Cs2CdCl4 (I4/mmm): calculated and measured properties

Formation energy
- calculated, LDA: -1.838 eV/atom
- expt.: -1326 kJ/mol, or -1.963 eV/atom (formation enthalpy, powder, 298.1 K, solution calorimetry)

Volume
- calculated, LDA: 30.76 Å³/atom
- expt.: 33.36 Å³/atom (diffraction)